Computed values

According to HSE, orthorhombic Ca$_{3}$GeO (Imma, no. 74) ([100] axis strained uniaxially by +1%) has a lattice constant a of 6.733 Å, a lattice constant b of 9.414 Å, a lattice constant c of 6.676 Å, a density of 3.279 g/cm³, a mean distance to the nearest neighbour of 2.519 Å and a shortest distance from Ca to its first shell of neighbours of 2.365 Å. In experiments on Ca3GeO (Imma), a = 6.676, b = 9.441, c = 6.676 Å (single crystal, 100 K, single-crystal XRD, on the paper's own axes).
At the r²SCAN level, rhombohedral LiAg$_{2}$BiCl$_{6}$ (R3, no. 146) shows a lattice constant a of 6.822 Å, a lattice constant c of 18.11 Å, a density of 4.399 g/cm³ and a mean distance to the nearest neighbour of 2.610 Å.
According to r²SCAN, orthorhombic ordered CaAl$_{1.5}$Ga$_{2.5}$ (Amm2, no. 38) (+1% (010) biaxial strain) has a lattice constant a of 6.234 Å, a lattice constant b of 6.124 Å, a lattice constant c of 10.84 Å, a density of 4.091 g/cm³, a mean distance to the nearest neighbour of 2.718 Å and a shortest distance from Ga to its first shell of neighbours of 2.503 Å.
According to r²SCAN, Fe3Co4Si (P4/mmm) has a lattice constant a of 3.987 Å, a lattice constant c of 5.638 Å, a density of 7.994 g/cm³ and a mean distance to the nearest neighbour of 2.439 Å.
According to HSE06+D3, trigonal zinc thiogallate (P$\bar{3}$m1, no. 164) (at a pressure of 2 GPa) has a lattice constant a of 3.658 Å, a lattice constant c of 23.57 Å, a density of 4.051 g/cm³, a mean distance to the nearest neighbour of 2.269 Å, a shortest distance from Ga to its first shell of neighbours of 2.179 Å and a longest distance from Ga to its first shell of neighbours of 2.596 Å. In the lab, ZnGa2S4 (phase not stated) at ambient pressure shows a density of 3.8 g/cm³ (defect chalcopyrite structure uncertain).
At the r²SCAN level, rhombohedral In$_{4}$C$_{3}$ (R$\bar{3}$m, no. 166) shows a lattice constant a of 3.748 Å, a lattice constant c of 29.34 Å, a density of 6.913 g/cm³, a mean distance to the nearest neighbour of 2.235 Å, a shortest distance from C to its first shell of neighbours of 2.190 Å and a longest distance from C to its first shell of neighbours of 2.453 Å.
At the GGA-PBEsol level, tetragonal MnFe$_{4}$Al$_{3}$ (P4/mmm, no. 123) ([001] axis strained uniaxially by -1%) shows a lattice constant a of 2.813 Å, a lattice constant c of 11.27 Å, a density of 6.688 g/cm³, a mean distance to the nearest neighbour of 2.418 Å, a shortest distance from Fe to its first shell of neighbours of 2.386 Å and a longest distance from Fe to its first shell of neighbours of 2.899 Å.
According to r²SCAN, orthorhombic SrNiPb$_{2}$ (Cmcm, no. 63) (at a pressure of 3 GPa) has a lattice constant a of 4.676 Å, a lattice constant b of 18.51 Å, a lattice constant c of 4.690 Å, a density of 9.175 g/cm³, a mean distance to the nearest neighbour of 2.782 Å and a shortest distance from Sr to its first shell of neighbours of 3.488 Å.